Calculated properties

r2SCAN meta-GGA gives double perovskite Ca2AlNbO6 a static permittivity of 24. In experiments on it, the static permittivity is 30 (dielectric resonator).
r2SCAN + SOC gives free holes in ordered GaSb0.5P0.5 (space group P-4m2, #115) (remark: The undoped crystal's own electrons and holes change the coefficient by 10 μV/K or more up to 10¹⁸ per cm³ at 600 K and up to 10¹⁹ at 900 K, and the second set's often at heavier doping and lower temperature too. Those values, of which some even have their sign reversed, hang on the gap, and on giving electrons and holes the same relaxation time. r2SCAN usually makes a gap too narrow. HSE06 gives these bands a gap of 0.68 eV) a highest power factor over relaxation time (with a coefficient of at least 100 microvolt per K, 300 K) of 3.8 ×10¹⁰ W/(m K² s), a highest power factor over relaxation time (with a coefficient of at least 100 microvolt per K, 600 K) of 20 ×10¹⁰ W/(m K² s) and a highest power factor over relaxation time (with a coefficient of at least 100 microvolt per K, 900 K) of 50 ×10¹⁰ W/(m K² s).
r2SCAN and r2SCAN+rVV10 gives CaSb2O4 (space group C2/m, #12) a highest polar longitudinal frequency of 762 cm-1.
r2SCAN meta-GGA predicts that YTiSbO6 (space group P312, #149) has a largest shear thickness coupling k2 of 0.4 %, a largest clamped film e31f of 0.39 C/m² and a largest harvesting figure of 0.79 GPa.
r2SCAN+U and HSE06 gives CaLaCrTiO6 (space group Pc, #7) (remark: signs depend on the cell's orientation) a piezoelectric strain coefficient (d11) of 1.6 pC/N, a piezoelectric strain coefficient (d12) of -0.9 pC/N, a piezoelectric strain coefficient (d13) of -0.9 pC/N, a piezoelectric strain coefficient (d15) of -2.0 pC/N, a piezoelectric strain coefficient (d24) of 0.9 pC/N and a piezoelectric strain coefficient (d26) of 0.1 pC/N.
r2SCAN meta-GGA gives Cu2ZnO3 (space group Pmmn, #59) (temp. 300 K) a lattice thermal conductivity (a) of 14 W/(m K), a lattice thermal conductivity (b) of 12 W/(m K) and a lattice thermal conductivity (c) of 6.6 W/(m K).
r2SCAN meta-GGA predicts that bridgmanite (magnesium metasilicate) (temp. 600 K) has a lattice thermal conductivity of 7.7 W/(m K), an isotopically pure lattice thermal conductivity of 7.7 W/(m K), a lattice thermal conductivity in 100 nm grains of 6.4 W/(m K), a lattice thermal diffusivity of 1.7 mm²/s, an isochoric heat capacity of 4.50 MJ/(m³ K) and a heat capacity weighted anharmonic linewidth percent of frequency of 2.9.
r2SCAN+U gives Ba2HfMoO6 (space group I4/mmm, #139) a rms displacement along one axis at 0 K (Ba) of 0.036 Å, a rms displacement along one axis at 0 K (Hf) of 0.026 Å, a rms displacement along one axis at 0 K (Mo) of 0.029 Å and a rms displacement along one axis at 0 K (O) of 0.059 Å.
r2SCAN meta-GGA predicts that Al2SbO6 (space group P42/mnm) (remark: without LO-TO splitting) has a top optical phonon of 790 cm⁻¹.
r2SCAN meta-GGA predicts that Zn2TiO4 (dizinc titanate) (space group Fd-3m, #227) (temp. 600 K) has a frequency below which heat is carried in 100 nm grains (50%) of 87 cm-1 and a frequency below which heat is carried in 100 nm grains (90%) of 302 cm-1.
r2SCAN meta-GGA gives NaHoP2O7 (space group P21/c, #14) a vibrational free energy (50 K) of 87 meV/atom, a vibrational free energy (100 K) of 85 meV/atom, a vibrational free energy (200 K) of 76 meV/atom, a vibrational free energy (298 K) of 60 meV/atom, a vibrational free energy (600 K) of -22 meV/atom and a vibrational free energy (1000 K) of -182 meV/atom.
r2SCAN+rVV10 gives β-SnSe (space group Cmcm) a percent change of axes for 1 percent of volume (a) of 0.20, a percent change of axes for 1 percent of volume (b) of 0.53 and a percent change of axes for 1 percent of volume (c) of 0.27.